Computed values

With PET-MAD-S 1.6 (machine-learned potential), we obtain for HfTiC2 (P4/mmm) a cell volume per atom of 11.4 A^3/atom. With rev-vdW-DF2, we obtain for Ge2Sb2Te5 (Cm) a cell volume per atom of 32.6 A^3/atom. In the lab, Si3N4 (P31c) shows a volume of 10.49 Å³/atom (diffraction). Calculations on alpha-Si3N4 with LDA yield a cell volume per atom of 10.4 A^3/atom. Calculations on HfWO5 (C2) with PBEsol yield a cell volume per atom of 12.2 A^3/atom. Calculations on HfWO4 (P4/mmm) ((110)-plane biaxial strain: +2%) with PBEsol yield a cell volume per atom of 10.4 A^3/atom. Calculations on GaVGe2 (R3m) with revPBE yield a cell volume per atom of 17.6 A^3/atom. Calculations on In2Ga2P3As (Pmm2) ([100] axis strained uniaxially by -2%) with PET-OMAD-S (machine-learned potential) yield a cell volume per atom of 23.1 A^3/atom. With rev-vdW-DF2, we obtain for VZrSSe3 (P3m1) a cell volume per atom of 21.6 A^3/atom.